Crystal & Space group & Case & Method & Remark & Result & observed \\
\hline
ZnSnN2 & P3m1 & - & DFT (PBEsol) & - & density 6.549 g/cm³; average nearest-neighbor distance ⟨d$_{NN}$⟩ 2.035 Å; unit-cell parameter a 3.375 Å; c-axis length 5.452 Å; mean radius of the first coordination shell around the tin site 2.018 Å & - \\
Ag2 In1 O5 V1 & P4mm & - & DFT (PBE) & - & density 6.129 g/cm³; average nearest-neighbor distance ⟨d$_{NN}$⟩ 2.067 Å; unit-cell parameter a 3.912 Å; c-axis length 8.170 Å; V-site bond length averaged over the 5 nearest neighbours 1.923 Å & - \\
Ag1 Zr2 & Cmcm & - & DFT (PBE) & - & density 7.687 g/cm³; average nearest-neighbor distance ⟨d$_{NN}$⟩ 3.030 Å; unit-cell parameter a 4.267 Å; b-axis lattice constant 13.62 Å; c-axis length 4.318 Å & - \\
Al1 C1 Cr1 W1 & P6$_3$mc & - & DFT (PBEsol) & - & density 9.501 g/cm³; average nearest-neighbor distance ⟨d$_{NN}$⟩ 2.167 Å; unit-cell parameter a 2.912 Å; c-axis length 13.08 Å; W-site bond length averaged over the 3 nearest neighbours 2.107 Å & - \\
Al & I-43d & - & DFT (r2SCAN) & - & density 2.616 g/cm³; average nearest-neighbor distance ⟨d$_{NN}$⟩ 2.760 Å; unit-cell parameter a 5.902 Å; Al-site bond length averaged over the 8 nearest neighbours 2.760 Å & Al (phase not stated): density = 2.7 g/cm³ (293 K, cubic) \\
Mo2 Ta1 & Fmmm & - & DFT (PBE) & - & density 12.49 g/cm³; average nearest-neighbor distance ⟨d$_{NN}$⟩ 2.729 Å; unit-cell parameter a 3.204 Å; b-axis lattice constant 4.593 Å; c-axis length 13.47 Å; Ta-site bond length averaged over the 8 nearest neighbours 2.794 Å & - \\
Na2Si2O5 & P4/mmm & - & DFT (PBE) & - & density 3.377 g/cm³; average nearest-neighbor distance ⟨d$_{NN}$⟩ 1.888 Å; unit-cell parameter a 3.439 Å; c-axis length 7.572 Å; Si-site bond length averaged over the 5 nearest neighbours 1.745 Å & Na2Si2O5 (phase not stated): density = 2.496 g/cm³ \\
C3 Nb2 Ti1 & P$\bar{3}$m1 & - & DFT (PBE) & - & density 6.851 g/cm³; average nearest-neighbor distance ⟨d$_{NN}$⟩ 2.211 Å; unit-cell parameter a 3.138 Å; c-axis length 7.667 Å; Nb-site bond length averaged over the 6 nearest neighbours 2.227 Å & - \\
Fe1 Ge1 Sn1 & Ima2 & ferromagnetic (110) sheets with alternating magnetization & DFT (PBE) & - & density 8.117 g/cm³; average nearest-neighbor distance ⟨d$_{NN}$⟩ 2.640 Å & - \\
La1 Na1 O6 Zr2 & P4/mmm & - & DFT (PBE) & - & density 5.200 g/cm³; average nearest-neighbor distance ⟨d$_{NN}$⟩ 2.223 Å; unit-cell parameter a 4.102 Å; c-axis length 8.356 Å; Zr-site bond length averaged over the 6 nearest neighbours 2.078 Å & - \\
Pb4HgS4Se & Cm & - & DFT (PBEsol) & - & density 7.868 g/cm³; average nearest-neighbor distance ⟨d$_{NN}$⟩ 2.685 Å; unit-cell parameter a 14.10 Å; b-axis lattice constant 4.232 Å; c-axis length 10.41 Å; conventional unit cell angle β 122.8 ° & - \\
C1 N4 Ta2 W3 & Cm & - & DFT (PBEsol) & - & density 15.79 g/cm³; average nearest-neighbor distance ⟨d$_{NN}$⟩ 2.181 Å; unit-cell parameter a 7.586 Å; b-axis lattice constant 2.894 Å; c-axis length 9.902 Å; conventional unit cell angle β 108.3 ° & - \\
wurtzite GaP & P63mc & - & DFT (PBEsol) & - & density 4.165 g/cm³; average nearest-neighbor distance ⟨d$_{NN}$⟩ 2.351 Å; unit-cell parameter a 3.832 Å; c-axis length 6.315 Å; P-site bond length averaged over the 4 nearest neighbours 2.354 Å & GaP (P63mc): a = 3.842, c = 6.335 Å (nanostructure, synchrotron X-ray diffraction); GaP (zincblende, F-43m): density = 4.129 g/cm³ \\
ordered HgS$_{0.25}$Se$_{0.75}$ & Cm & - & DFT (PBEsol) & - & density 7.888 g/cm³; average nearest-neighbor distance ⟨d$_{NN}$⟩ 2.610 Å; b-axis lattice constant 4.305 Å; c-axis length 7.449 Å; conventional unit cell angle β 117.9 °; Hg-site bond length averaged over the 4 nearest neighbours 2.637 Å & - \\
Ge1 S3 Se1 Ti1 & P3m1 & - & PBE+D3(BJ) & - & density 4.178 g/cm³; average nearest-neighbor distance ⟨d$_{NN}$⟩ 2.433 Å; unit-cell parameter a 3.416 Å; c-axis length 11.63 Å; Ti-site bond length averaged over the 6 nearest neighbours 2.479 Å & - \\
Au1 Mn2 & I4/mmm & - & DFT (PBEsol) & not the ground state & density 11.75 g/cm³; average nearest-neighbor distance ⟨d$_{NN}$⟩ 2.662 Å; unit-cell parameter a 2.789 Å; c-axis length 11.15 Å; Mn-site bond length averaged over the 12 nearest neighbours 2.721 Å & a = 3.328, c = 8.539 Å (MoSi2 type, powder, sample with 67.4 at.% Mn) \\